Calculated properties

Within r²SCAN+SOC, tetragonal ordered HfIn0.8Al0.2 (space group #123) is found to have a volume of 21 Å³/atom. tetragonal Ti2SiSbTe2 (space group #115) (keeping the Ti2SiAsTe2 lattice) was studied in HSE06+D3(BJ), where its density of states within about 0.2 eV of the Fermi level equals 0.335 states/eV per atom, its shear modulus (Hill average) equals 52.13 GPa, its Young's modulus (Hill average) equals 128.8 GPa, its elastic constant C11 equals 250.2 GPa, its elastic constant C12 equals 125.3 GPa and its elastic constant C13 equals 66.40 GPa. In the lab, SbAs (R3m) shows a band gap of 0 eV (metallic, no gap). Within HSE12s, orthorhombic SbAs (space group #44) is found to have a calculated band gap of 0.0 eV. Within LDA, orthorhombic IrSr2CdO5 (space group #71) is found to have a volume of 14 Å³/atom. Within r²SCAN, TiWN (space group P4/nmm) is found to have a calculated band gap of 0.0 eV. Within GGA-PBEsol, tetragonal Al4Ni (space group #87) is found to have a volume of 14 Å³/atom. orthorhombic Mg2KF5 (space group #71) was studied in HSE06+BSE, where its binding energy of the lowest direct exciton equals 1.473 eV, its energy of the lowest bright exciton equals 7.384 eV and its refractive index at 589 nm with excitons equals 1.448. tetragonal Ir3MoZr4 (space group #139) was studied in PET-OMat-S (machine-learned potential), where its volume equals 18 Å³/atom.